Simulation summary

crystal & symmetry & case & theory & theoretical band gap [eV] & observed \\
\hline
WMo3O12 & Cm, no. 8 & -2.4% equibiaxial strain in (001) & HSE & 1.86 & - \\
SnO2 & P1 & - & DSH & 6.69 & SnO2 (tetragonal): band gap = 3.6 eV (bulk value) \\
CdGe4Te5 & I4/mmm, no. 139 & - & GGA-PBEsol & 0.00 & - \\
BaCa4Te5 & I4/mmm, no. 139 & using the Ca4PbTe5 cell parameters & r2SCAN+rVV10 & 1.57 & - \\
cobalt pyrophosphate & C2/m, no. 12 & - & HSE & 4.45 & - \\
Cs2MoO2S2 & C2/c & -3.6% biaxial strain in the (001) plane, other dimensions held & B1WC & 3.26 & - \\
LaYSc2Au4In4 & C2/m & - & r²SCAN & 0.00 & - \\
PbZnF6 & R-3, no. 148 & +1% uniaxial deformation along [1-100] & PBE0+SOC & 4.95 & - \\
MgSe2 & C2/m, no. 12 & - & HSE03 & 0.30 & - \\
ZrSnO4 & I-4m2 & - & r²SCAN & 3.90 & - \\
TaLaBa2O6 & R-3, no. 148 & -1.2% equibiaxial strain in (10-10) & AM05 & 3.61 & - \\
InIrTaLi & F-43m, no. 216 & - & HSE & 1.56 & - \\
NiRu2Hf3 & P4/mmm, no. 123 & using the Hf3Ru2Ir cell parameters & HISS+SOC & 0.00 & - \\
beryllium telluride & F-43m, no. 216 & -1.5% uniaxial deformation along [110] & CAM-B3LYP & 5.35 & unstrained BeTe (zincblende, F-43m): band gap = 2.7 eV \\
Cs2RbTeH & P4/mmm, no. 123 & - & HSE & 2.68 & - \\
ZnSiN2 & I-42d & at 4.5 GPa & HSE & 4.61 & - \\